DFT results

crystal & symmetry & system & method & remark & electron affinity (EA) [eV] & experiment \\
\hline
AsGeSe & Pnna, orthorhombic & two-dimensional (2D) nanosheet, 3 ML & revPBE+D3(BJ) & - & 3.72 & - \\
BaCd2P2 & P-3m1, trigonal & (11-20) surface plane, film thickness 8.9 Å & DFT (PBE) & - & 3.15 & - \\
α-SnSe & Pnma & sheet, 3 layers & rVV10 & - & 3.82 & SnSe (orthorhombic (GeS-type, Pnma)): electron affinity = 4.03 eV ((100) face, photoemission plus optical absorption) \\
TiO2(B) & C2/m & (100) surface, 11.5 Å film & DFT-LDA & - & 5.00 & TiO2 (phase not stated): electron affinity = 4.1 eV (from conduction band minimum versus vacuum) \\
Ga4S2SeTe & - & two-dimensional (2D) nanosheet & HSE06@PBE & doubtful & 3.38 & - \\
claudetite (arsenic(III) oxide) & - & two-dimensional (2D) nanosheet, 1-layer slab & DFT-LDA & - & 2.12 & - \\
beta-GaSe & P63/mmc & sheet, 2 layers & PBE0@PBE & - & 3.26 & GaSe (phase not stated): electron affinity = 3.35 eV \\
AlBN2 & P3m1, trigonal & (11-20) surface plane, film thickness 4.3 Å & PBE+D3(BJ) & - & 3.08 & - \\